crystal, space group, system, method, remark, result, experiment
ReS4Ta, "P-6m2, No. 187", -, PBE+D3(BJ), -, calculated density 7.649 g/cm³; mean nearest-neighbor separation 2.425 angstrom; a-axis length 3.265 angstrom; lattice parameter c 11.65 angstrom; mean distance between the rhenium site and the 6 closest atoms 2.393 angstrom, -
I6KPtRb, "F-43m, No. 216", -, PW91, -, mean atomic volume 41.8 Å³/atom, -
InBSb2, P3m1, -, PBE, -, electronic DOS in a window of about ±0.2 eV centered on the Fermi energy 0.238 states/eV per atom; mean magnitude of the group velocity on the Fermi surface 4.912 10⁵ m/s, -
ZrWS4, P-6m2, -1% biaxial strain in the (0001) plane, PBE+D3(BJ), -, strain along the (0001) plane normal 0.291 %, -
Sb2Te3, Pnma, +2.4% uniaxial strain along [001], PET-OMAD-S+D3(BJ) (machine-learned potential), -, "total energy per atom referenced to zero strain 1.841 meV per atom; uniaxial stress (+ tensile, − compressive) 0.815 GPa", -
C6Si5Sn, "P3m1, No. 156", (10-10) plane strained biaxially by -3.6%, PBEsol, -, mean atomic volume 10.6 Å³/atom, -
AlAs3GaIn, "Imm2, No. 44", -0.5% axial strain in the [010] direction, PBE, -, distance from indium to the furthest atom in its first coordination sphere 2.642 angstrom; avg. transverse strain ε_T 0.124 %, -
Nb3O8W, "P2/m, No. 10", -1% axial strain in the [010] direction, PBE, -, mean atomic volume 11.8 Å³/atom, -
wolframite-type nickel(II) tungstate, -, +2% axial strain in the [100] direction, PBEsol, not the ground state, mean atomic volume 10.5 Å³/atom, unstrained NiWO4 (P2/c): volume = 10.65 Å³/atom (diffraction)
ferruccite (sodium fluoborate), "Cmcm, No. 63", "(100)-plane biaxial strain: +1%, cell clamped out of plane", PBEsol, -, mean nearest-neighbor separation 1.561 angstrom; shortest F–neighbor distance in the first coordination shell 1.405 angstrom; distance from fluorine to the furthest atom in its first coordination sphere 1.407 angstrom, -
AuO2Rb, "Cmcm, No. 63", (001) plane strained biaxially by +2.4%, PBEsol, -, a-axis length 4.840 angstrom; b-axis lattice constant 12.38 angstrom; lattice parameter c 5.995 angstrom; calculated density 5.812 g/cm³; mean nearest-neighbor separation 2.219 angstrom; shortest Rb–neighbor distance in the first coordination shell 2.849 angstrom, "AuO2Rb (Cmcm): a = 4.56, b = 12.3, c = 5.96 Å (diffraction, on the paper's own axes); unstrained AuO2Rb (KCuO2 type, Cmcm): density = 6.2 g/cm³ (X-ray diffraction)"
CuMgO2, "Cmme, No. 67", -, PBEsol, -, electronic DOS in a window of about ±0.2 eV centered on the Fermi energy 0.260 states/eV per atom; E − E(P21/m) -68.68 meV per atom, -
Li3SbO4, P-43m, -, MACE-MPA-0+D3(BJ) (machine-learned potential), -, mean atomic volume 19.0 Å³/atom, "Li3SbO4 (P2/c): volume = 9.49 Å³/atom (293 K, diffraction)"
Ba2SnPbO6, P4/mmm, -, PBEsol, doubtful, electronic DOS in a window of about ±0.2 eV centered on the Fermi energy 0.046 states/eV per atom, -
SiSn, "C2/c, No. 15", -, TASK, -, calculated bandgap energy 0.71 eV, -
ferrous bromide, -, "free-standing 2D crystal, ε_biax = +3% in plane", RPBE, -, magnetization M 1.33 μB/atom, -
boron nitride, "F-43m, No. 216", +1.2% axial strain in the [110] direction, r2SCAN, -, wavenumber of the lowest-lying optical phonon at the Brillouin zone centre (negative if imaginary) 1011 cm-1; mean electronic dielectric constant ε_∞ 4.469, "unstrained BN (cubic, F-43m): electronic permittivity = 4.5 (300 K)"
MgO4Zn3, "I-42m, No. 121", (100) plane strained biaxially by +3%, PBE, without LO-TO splitting, highest-frequency Γ mode without LO–TO splitting 510 cm-1, -
Cd5SeTe4, R3m, -3.6% biaxial strain in the (0001) plane, PET-OMat-S (machine-learned potential), -, mean atomic volume 33.5 Å³/atom, -
L12 TiPd3, Pm-3m, -, PET-OMat-S (machine-learned potential), -, mean atomic volume 15.1 Å³/atom, volume = 13.94 Å³/atom (diffraction)
Al2CuNi3, "P-6m2, No. 187", -, MACE-MPA-0 (machine-learned potential), -, c44 36.88 GPa; polycrystalline Poisson's ratio ν (Hill average) 0.325; aggregate compressional wave velocity V_P 5.954 km/s; transverse wave speed c_T in a polycrystalline solid 3.033 km/s; Debye temperature derived from elastic moduli 443.0 K, -
Ga3In2P5, "R3m, No. 160", -, MACE-MPA-0 (machine-learned potential), -, formation energy per atom -0.32 eV/atom, -
Mg4Se5Zn, "I4/m, No. 87", -, HSE06@PBE, -, calculated direct band gap 2.113 eV, -
Ga10Gd2Pt3, "P4/mbm, No. 127", -, PBE+U, -, magnetization M 0.00 μB/atom, -
NbO4Ta, "Cm, No. 8", -, PBE+D3(BJ), -, electronic DOS in a window of about ±0.2 eV centered on the Fermi energy 0.557 states/eV per atom, -
CaO6SrZr2, "Fm-3m, No. 225", -, MACE-MPA-0 (machine-learned potential), -, incompressibility 159 GPa, -
CoFe, R-3m, -, MACE-MPA-0 (machine-learned potential), -, E − E(P21/m) 63.39 meV per atom, -
Al8AsP7, "Pmm2, No. 25", +2% axial strain in the [010] direction, PBE, -, CBM effective mass 0.34 m₀, -
Pb2Y, "P6/mmm, No. 191", -, PBEsol, -, mean magnitude of the group velocity on the Fermi surface 6.089 10⁵ m/s, -
AsIn4P3, "Cm, No. 8", (001) plane strained biaxially by +1%, rSCAN, -, harmonic average of the effective mass of holes over crystal directions 0.149 m₀; total energy per atom referenced to zero strain 1.768 meV per atom; mean in-plane normal stress in the tension-positive convention 1.074 GPa, -
AgScS2, R3m, -, r2SCAN, -, mean atomic volume 20.9 Å³/atom, -
Na2NbO6Ta, "R-3, No. 148", -, PBE, -, formation energy per atom -2.60 eV/atom, -